Computed values

[DFT-r2SCAN] SrCaNCl [R-3m] (remark: without LO-TO splitting): highest zone-center phonon = 487 cm⁻¹
[DFT-PBEsol] CoNi2Ga3 [P4/mmm], under an applied pressure of 2 GPa: volume = 11.6 Å³ per atom
[DFT-r2SCAN] TaNb3Pt4 [Fmm2]: mean distance from Ta to its 12 nearest neighbours = 2.847 Å
[DFT-HSE06] rutile iridium(IV) oxide, +1% axial strain in the [100] direction: theoretical band gap = 0.00 eV; vs measured: unstrained IrO2 (rutile, P42/mnm): band gap = 0 eV (metallic, no gap)
[DD-RSH-CAM] tetrafluorogermane [I-43m]: theoretical band gap = 13.97 eV
[LAK] Na6AgAuO2 [P-6m2]: electron effective mass = 0.71 electron masses
[DFT-PBEsol] GaAl4P5 [I-4], -0.5% biaxial strain in the (110) plane: theoretical smallest direct gap = 1.904 eV
[DFT-PBEsol] trigermanium tetranitride [P31c], +1.2% (11-20) biaxial strain (remark: doubtful: the cell isn't fully relaxed; without LO-TO splitting): highest zone-center phonon = 860 cm⁻¹; vs measured: unstrained Ge3N4 (Fd-3m): highest zone-centre phonon = 856 cm⁻¹ (powder, Raman spectroscopy)